According to r2SCAN, Cu3Pt2Ni (P3m1, #156) has a density of electronic states g(E) within roughly 0.2 eV on either side of the Fermi level of 0.602 states/eV per atom, a spin polarization near the Fermi level of -44.41 % and a highest spin magnetic moment among all atomic sites of 0.924 Bohr magnetons.
At the BLYP level, MnAl (P4/mmm) (+3% uniaxial strain along [110], other dimensions held) shows a density of electronic states g(E) within roughly 0.2 eV on either side of the Fermi level of 0.547 states/eV per atom, an average Fermi velocity of 4.547 10⁵ m/s, a spin polarization near the Fermi level of -41.62 % and a highest spin magnetic moment among all atomic sites of 2.259 Bohr magnetons. In experiments on unstrained MnAl (τ, P4/mmm), the ordered moment is 1.94 μB (for Mn).
At the r2SCAN level, MnIrCoAl (P4/nmm, #129) shows an atomic volume of 12.9 A^3/atom.
According to PET-OMAD-S (machine-learned potential), SrLaLiSTe2 (Cmcm, #63) has an atomic volume of 28.2 A^3/atom.
At the PBEsol+SOC level, Ba2NiP2 (I4/mmm, #139) shows a density of electronic states g(E) within roughly 0.2 eV on either side of the Fermi level of 0.826 states/eV per atom, a highest spin magnetic moment among all atomic sites of 0.552 Bohr magnetons and a maximum absolute site-resolved orbital moment m_orb of 0.033 Bohr magnetons.
According to HSE06, BSe (F-43m) (remark: doubtful: it includes the strain energy of another functional's geometry) has an energy difference ΔE with respect to the R-3m phase of 1256 meV/atom.
At the PBEsol level, Li3AgF6 (R3, #146) (remark: doubtful: a missing or small moment may come from starting with too little spin, or none) shows a formation energy of -2.14 eV atom⁻¹.
At the WC level, Rb2TiWN4 (I-4, #82) shows a hole effective mass (harmonic mean over directions) of 0.666 m0.
According to GFN1-xTB (tight binding), HfGeSi4N8 (Pm, #6) has a shear sound speed (polycrystalline) of 2.628 km s⁻¹ and an elastic-constant Debye temperature T_D of 383.8 K.
At the LAK level, NaSrHfNbO6 (F-43m, #216) shows a computed E_gap of 3.02 eV.
According to r²SCAN+rVV10, Bi3SbV4O16 (P2) has a computed E_gap of 2.11 eV.
According to LDA, ScGe3O6H3 (R3m, #160) has a computed direct band gap of 2.234 eV.
At the HSE06+D3 level, C7H8Cl2O4 (C2) (at 2 GPa) shows a conduction-band effective mass of 4.20 m0.
According to r2SCAN, aluminium orthophosphate (P6422, #181) (under biaxial strain of -2% in the (0001) plane) has an atomic volume of 13.9 A^3/atom. As measured, unstrained AlPO4 (P3121) has a volume of 12.86 Å³/atom (diffraction).
According to HSE06, orthorhombic potassium metaaluminate (under biaxial strain of -1.6% in the (001) plane) has a computed E_gap of 6.00 eV.
At the r2SCAN level, Zr10CrW (P-1, #2) shows a formation energy of 0.13 eV atom⁻¹.
At the BEEF-vdW level, C12H4I4Se2S4 (P-1, #2) shows an atomic volume of 21.1 A^3/atom.
At the r2SCAN level, Ca8Ir (Fm-3m, #225) shows a formation energy of -0.15 eV atom⁻¹.
At the PBEsol level, BaSrNiSbO6 (F-43m, #216) (under biaxial strain of +2% in the (001) plane) shows an energy relative to the unstrained structure of 8.255 meV/atom and a ⟨σ_∥⟩ (tension positive) of 5.429 GPa.
At the mBJ level, Ca3Ga3Si2SbO14 (P321, #150) (under biaxial strain of +3% in the (0001) plane, other dimensions fixed) shows a computed direct band gap of 5.472 eV.
According to PBEsol, Sr2OTe (P4/nmm, #129) (8 GPa) has a conduction-band effective mass of 0.30 m0.
According to SevenNet-l3i5 (machine-learned potential), Ti2Rh (I4/mmm, #139) (ε_[001] = -1.5%, uniaxial) has an atomic volume of 15.4 A^3/atom.
At the HSE12s+SOC level, ScZr4In (Cmmm, #65) shows a density of electronic states g(E) within roughly 0.2 eV on either side of the Fermi level of 0.685 states/eV per atom.
At the HSE06 level, Sc3TiO (Pm-3m, #221) (remark: not the ground state) shows a bulk modulus of 94 GPa.